Calculated properties

WBi2Ag2O7 (space group #9), (31-1)-oriented surface by r²SCAN+rVV10 => surface energy 0.77 J/m2
TcV2C (space group #166), spin-orbit: if heavy by isotropic Eliashberg theory in r²SCAN => superconducting temperature by isotropic Eliashberg theory 4.7 K
HfNiSi (space group F-43m) by r²SCAN => net moment 0.00 μB/atom
Ag2PdO3 (space group Imma), (114) surface by r²SCAN => surface energy 0.55 J/m2
BPH6 (space group Pmn21) by HSE => theoretical least direct gap 7.52 eV
S12CO2 (space group #12) by HSE06+D3 => energy of formation -0.24 eV/atom
Pt2ZnTe2 (space group #166) by r²SCAN+D4 => theoretical band gap 0.00 eV
Pt16Pd4As5Se11 (space group #1) by r²SCAN, intrinsic part, bands filled at 300 K => spin Hall conductivity in r2SCAN with the spin along its own flow 504 ħ/e S/cm, spin Hall conductivity in r2SCAN 302 ħ/e S/cm
ScCoTe (space group #216) by GGA-PBEsol => energy of formation -0.86 eV/atom
zirconium mononitride (space group #166) by r²SCAN+rVV10 => volume 12.0 Å³/atom; vs lab value: ZrN (Fm-3m): volume = 11.99 Å³/atom (diffraction)
Cu15Y2Ca (space group #191), spin-orbit: if heavy by r²SCAN => phonon-limited resistivity at 300 K along the best direction 6.49 μΩ cm, ratio of the highest to the lowest resistivity by direction 2.09, phonon-limited resistivity at 77 K by Ziman's formula in r2SCAN, with any correction for spin-orbit coupling 1.69 μΩ cm, rise of the phonon-limited resistivity with temperature at 300 K in r2SCAN, with any correction for spin-orbit coupling 0.357 % per K, Drude lifetime of the electrons at 300 K in r2SCAN, with any correction for spin-orbit coupling 15.5 fs, plasma energy in r2SCAN, with any correction for spin-orbit coupling 5.63 eV
WVLiS4 (space group #51) by an independent-particle absorption spectrum (r²SCAN+rVV10, shifted to HSE06's gap) => limiting solar efficiency of a film 30 nm thick 14.5 %, theoretical height of the onset of absorption above the band gap 0.33 eV, birefringence at 589 nm 1.518, refractive index at 589 nm 4.13
MoMg2O4 (space group #227) by r²SCAN => theoretical band gap 1.30 eV
W2AlLiSi3N8 (space group #6) by HSE => theoretical band gap 2.20 eV
AlNiSi (space group #129) by r²SCAN => net moment 0.00 μB/atom
ScOH (space group #216), temperature: 300 by Boltzmann equation in PET-MAD, on a structure that the potential relaxed and DFT didn't => share of the lattice thermal conductivity that is tunnelling between modes at 300 K by the Boltzmann equation in a learned potential 0.93 %, share of the heat-carrying phonons' scattering that is by four-phonon collisions at 300 K by the Boltzmann equation in a learned potential 7.3 %, free path beyond which half of the heat is carried at 300 K by the Boltzmann equation in a learned potential 22.0 nm, lattice thermal conductivity along a at 300 K by the Boltzmann equation in a learned potential 21.26 W/(m K), lattice thermal conductivity along b at 300 K by the Boltzmann equation in a learned potential 21.26 W/(m K), lattice thermal conductivity along c at 300 K by the Boltzmann equation in a learned potential 21.26 W/(m K)
MgBe4Te4S (space group R3m) by r²SCAN+rVV10 => density 4.45 g/cm³, energy above competing phases 32 meV/atom, cohesive energy 3.74 eV/atom
CaF2-type nickel disilicide by Meep, on r²SCAN => wire-grid extinction ratio at 365 nm 37.4 dB, wire-grid transmittance at 365 nm 67 %
calcium metaborate (space group #173), no spin by r²SCAN => volume 8.9 Å³/atom; vs lab value: CaB2O4 (Pccn): volume = 10.35 Å³/atom (diffraction)
Rh2AlFe2LiO8 (space group #96), temperature: 300, grain: 50 by Boltzmann equation in r²SCAN+U (remark: without scattering by spins) => mean lattice thermal conductivity at 300 K by the Boltzmann equation in r2SCAN+U 21.76 W/(m K), lattice thermal conductivity in its worst direction at 300 K by the Boltzmann equation in r2SCAN+U 21.72 W/(m K), ratio of the best direction's lattice thermal conductivity to the worst's at 300 K by the Boltzmann equation in r2SCAN+U 1.00, mean lattice thermal conductivity in r2SCAN+U at 300 K in grains of 50 nm 5.1 W/(m K)
ZnCuScP2 (space group #156), temperature: 300 by r²SCAN => share of the heat-carrying phonons' scattering that is by four-phonon collisions at 300 K by the Boltzmann equation in r2SCAN 15.6 %, free path beyond which half of the heat is carried at 300 K by the Boltzmann equation in r2SCAN 32.5 nm
Bi4PbSe (space group #156) by r²SCAN+rVV10 => shear modulus 18 GPa, Young's modulus 45 GPa
barium polonide (space group #194), temperature: 900, bands: hse06, carriers: electrons, doping: 19 by r²SCAN's bands fitted to HSE06's (with spin-orbit coupling) => band gap of the bands used, in HSE06 with spin-orbit coupling 1.33 eV
Rb6SiH3I5 (space group #156) by HSE => theoretical least direct gap 4.06 eV, theoretical band gap with spin-orbit coupling 3.97 eV